AM05 predicts that KYSi2O6 (I-42m, no. 121) has an electron effective mass of 0.51 electron masses.
PBE+D3 predicts that Ge2N2O (Imm2, no. 44) has an electron effective mass of 0.34 electron masses.
PBEsol predicts that MnVBiSb (P3m1) (at 2 GPa) has a magnetic moment of 1.09 μB per atom.
HSE06 gives an atomically thin sheet of ScSb3Se2Te4 (in-plane uniaxial ε = +1.2%, ⊥ shortest lattice translation) a calculated band gap of 1.22 eV.
PBE predicts that HfZr2S5Se (P3m1, no. 156) (remark: doubtful: it includes the strain energy of another functional's geometry) has a formation energy of -1.59 eV per atom.
HSE06@PBE gives CdZnS2 (R3m) (-3% biaxial strain in the (0001) plane) a calculated smallest direct gap of 2.183 eV.
revTPSS gives ordered Ge0.875Sn0.125 (P3m1, no. 156) a calculated band gap of 0.00 eV. When Ge0.875Sn0.125 (alloy, Fd-3m) is measured, the band gap is 0.46 eV (film, 295 K, photoluminescence peak).
PBE predicts that TiCrC2 (P4/mmm) (remark: doubtful; without LO-TO splitting) has a highest zone-center phonon of 709 cm⁻¹.